Calculated properties

compound, symmetry, system, lab value, method, volume per atom [Å³/atom]
KRb3I4, "Cmmm, no. 65", -, -, SevenNet-0 (machine-learned potential), 51.0
LN-type ZnTiO3, -, -, -, HSE, 10.3
YAB (YAl3B4O12), R32, at 4 GPa, YAl3B4O12 (R32) at ambient pressure: volume = 9.03 Å³/atom (diffraction), GGA-PBEsol, 8.8
C3HBrTe3, "P21/c, no. 14", at a pressure of 4 GPa, -, r2SCAN+D3(BJ), 19.8
Ag2ZnF4, "I4/mmm, no. 139", -, -, r²SCAN, 13.7
Ta2Ru2Al, P4/mbm, -, -, GGA-PBEsol, 16.2
Sn3HgS4, "P-43m, no. 215", -, -, PET-OMAD-S (machine-learned potential), 31.0
Tl2MnSnTe4, "I-42m, no. 121", -1% equibiaxial strain in (001), "unstrained Tl2MnSnTe4 (I-42m): volume = 31.72 Å³/atom (175 K, diffraction)", GGA-PBEsol, 29.7